Simulation summary

| Formula | Space group | System | expt. | Method | Calculated Eg [eV] |
|---|---|---|---|---|---|
| CdZn4S4Te | R3m | in the MgZn4S4Te lattice | - | r²SCAN | 0.61 |
| Li2BeSiTe4 | I-4 | - | - | HSE | 2.23 |
| chalcopyrite magnesium silicon arsenide | - | +5.4% shear, axes [001] and [100] | unstrained MgSiAs2 (I-42d): band gap = 1.83 eV | EV93 | 1.47 |
| Mg2Cd2Hg2TeS5 | C2 | -3% uniaxial strain along [010] | - | LAK | 1.39 |